First-principles data

## Mg3Sc4Ru (space group P4/mmm, #123)
r2SCAN+rVV10 results
density of states within about 0.2 eV of the Fermi level: 0.634 states/eV per atom

## BaAg2MoS4 (space group I222)
GGA-PBEsol results
remark: not the ground state
density of states within about 0.2 eV of the Fermi level: 0.268 states/eV per atom
spin polarisation near the Fermi level: 26.92 %
largest spin moment on one atom: 1.048 μB

## Co3InN (space group Pm-3m)
r2SCAN meta-GGA results
density of states within about 0.2 eV of the Fermi level: 0.329 states/eV per atom
spin polarisation near the Fermi level: -50.64 %
largest spin moment on one atom: 1.127 μB

## TiTa2CN2 (space group P3m1, #156)
PBEsol+SOC results
density of states within about 0.2 eV of the Fermi level: 0.544 states/eV per atom
largest spin moment on one atom: 0.381 μB
largest orbital moment on one atom, in size: 0.013 μB

## ZrAuAg2 (space group Pmm2)
HSEsol+SOC results
density of states within about 0.2 eV of the Fermi level: 0.516 states/eV per atom
mean Fermi velocity: 5.174 10⁵ m/s

## TaSiP2 (space group Amm2, #38)
BEEF-vdW results
density of states within about 0.2 eV of the Fermi level: 0.416 states/eV per atom
mean Fermi velocity: 4.207 10⁵ m/s

## Y6InBiO2 (space group Fm-3m), +0.5% uniaxial strain along [110]
r2SCAN meta-GGA results
density of states within about 0.2 eV of the Fermi level: 0.891 states/eV per atom
energy relative to the unstrained cell: 0.135 meV/atom
uniaxial stress, positive in tension: 0.370 GPa

## SiZrCN (space group R3m, #160)
HSE06 hybrid DFT results
density of states within about 0.2 eV of the Fermi level: 0.211 states/eV per atom
mean Fermi velocity: 7.543 10⁵ m/s

## Hf2Pb (space group Cmcm, #63)
HSE06 hybrid DFT results
density of states within about 0.2 eV of the Fermi level: 0.579 states/eV per atom

## TaVMoCu (space group F-43m, #216)
DFT-LDA results
density of states within about 0.2 eV of the Fermi level: 1.159 states/eV per atom
mean Fermi velocity: 2.562 10⁵ m/s
largest spin moment on one atom: 0.000 μB

## Ag4CaSb2 (space group R-3m)
HSE06 hybrid DFT results
density of states within about 0.2 eV of the Fermi level: 0.101 states/eV per atom

## Ta2CrIr (space group P4/mmm, #123)
TPSS results
density of states within about 0.2 eV of the Fermi level: 0.690 states/eV per atom
mean Fermi velocity: 3.824 10⁵ m/s

## Zr2RuCo3 (space group R-3m, #166)
vdW-DF results
density of states within about 0.2 eV of the Fermi level: 1.151 states/eV per atom

## ThCr2Si2-type LaCo2P2 (space group I4/mmm), at 2 GPa
r2SCAN meta-GGA results
density of states within about 0.2 eV of the Fermi level: 0.586 states/eV per atom
spin polarisation near the Fermi level: 21.88 %
largest spin moment on one atom: 0.675 μB
experiment: LaCo2P2 (I4/mmm) at ambient pressure: ordered moment = 0.46 μB (single crystal, for Co, 2 K, spontaneous magnetisation per Co)

## L12 Mn3Pt (space group Pm-3m, #221), ε_[110] = +1.2%, uniaxial
r2SCAN meta-GGA results
density of states within about 0.2 eV of the Fermi level: 0.535 states/eV per atom
mean Fermi velocity: 4.376 10⁵ m/s
spin polarisation near the Fermi level: -43.55 %
largest spin moment on one atom: 4.062 μB
energy relative to the unstrained cell: -4.087 meV/atom
uniaxial stress, positive in tension: -2.627 GPa
experiment: unstrained Mn3Pt (cubic, Pm-3m): ordered moment = 3 μB (for Mn, 77 K)

## CaIr2SiGe (space group I4mm, #107), ε_biax = +2% in the (100) plane, all other strains zero
HSE06 hybrid DFT results
density of states within about 0.2 eV of the Fermi level: 0.208 states/eV per atom
energy relative to the unstrained cell: 13.15 meV/atom
mean in-plane stress, positive in tension: 5.814 GPa

## MoPt2Au (space group P4/mmm, #123)
GGA-PBEsol results
density of states within about 0.2 eV of the Fermi level: 0.636 states/eV per atom
mean Fermi velocity: 4.879 10⁵ m/s
shear modulus (Hill average): 86.50 GPa
Young's modulus (Hill average): 232.3 GPa
elastic constant C11: 411.9 GPa
elastic constant C12: 139.9 GPa

## β-W
TM results
remark: doubtful
density of states within about 0.2 eV of the Fermi level: 0.336 states/eV per atom

## Ti2Hf2CN3 (space group Imm2, #44)
rSCAN results
density of states within about 0.2 eV of the Fermi level: 0.318 states/eV per atom

## Sc4As3Se (space group Cmmm, #65), at the lattice parameters of Sc4Sb3Se
HSE06 hybrid DFT results
density of states within about 0.2 eV of the Fermi level: 0.288 states/eV per atom

## Cu2InN (space group R-3m)
HSE03 results
density of states within about 0.2 eV of the Fermi level: 0.354 states/eV per atom
mean Fermi velocity: 7.359 10⁵ m/s

## K2NaCaF6 (space group Fm-3m, #225), pressurized to 6 GPa
HSE06 hybrid DFT results
density of states within about 0.2 eV of the Fermi level: 1.065 states/eV per atom

## MnAg2AuS4 (space group I-42m, #121), +1% (001) biaxial strain
GGA-PBEsol results
density of states within about 0.2 eV of the Fermi level: 0.372 states/eV per atom
spin polarisation near the Fermi level: 66.52 %
largest spin moment on one atom: 1.999 μB
energy relative to the unstrained cell: 0.475 meV/atom
mean in-plane stress, positive in tension: 0.408 GPa

## CSi7 (space group R3m, #160)
GGA-PBEsol results
density of states within about 0.2 eV of the Fermi level: 0.098 states/eV per atom

## Ba2MoZnN (space group P4/mmm, #123)
GGA-PBEsol results
density of states within about 0.2 eV of the Fermi level: 0.894 states/eV per atom
spin polarisation near the Fermi level: -34.28 %
shear modulus (Hill average): 27.04 GPa
Young's modulus (Hill average): 69.18 GPa
elastic constant C11: 92.56 GPa
elastic constant C12: 4.03 GPa

## Pt3In4 (space group R-3m, #166), at the lattice parameters of Rh3In4
DFT-LDA results
density of states within about 0.2 eV of the Fermi level: 0.362 states/eV per atom

## CaScNi2Al4 (space group Amm2, #38), at the lattice parameters of YScNi2Al4
r2SCAN-L results
density of states within about 0.2 eV of the Fermi level: 0.506 states/eV per atom

## HfCoGe2 (space group P4/nmm, #129), +1.5% (110) biaxial strain
HSE06 hybrid DFT results
remark: doubtful: the k-mesh, or the interpolation on it, may be too coarse
density of states within about 0.2 eV of the Fermi level: 0.293 states/eV per atom

## Mg3Y3ZnSi2 (space group P-62m, #189)
HSE06 hybrid DFT results
density of states within about 0.2 eV of the Fermi level: 0.421 states/eV per atom

## FeCoAl2 (space group Fm-3m, #225), pressurized to 15 GPa
GGA-PBEsol results
density of states within about 0.2 eV of the Fermi level: 0.836 states/eV per atom
mean Fermi velocity: 3.104 10⁵ m/s
shear modulus (Hill average): 154.8 GPa
Young's modulus (Hill average): 386.5 GPa
elastic constant C11: 414.2 GPa
elastic constant C12: 177.6 GPa

## MgHfPd2 (space group Fm-3m, #225)
r2SCAN-L results
density of states within about 0.2 eV of the Fermi level: 0.586 states/eV per atom
mean Fermi velocity: 6.047 10⁵ m/s

## ZrAuCl6 (space group P-1), -3% biaxial strain in the (010) plane, other dimensions held
r2SCAN+D3(BJ) results
density of states within about 0.2 eV of the Fermi level: 0.558 states/eV per atom
energy relative to the unstrained cell: 12.85 meV/atom
mean in-plane stress, positive in tension: -2.962 GPa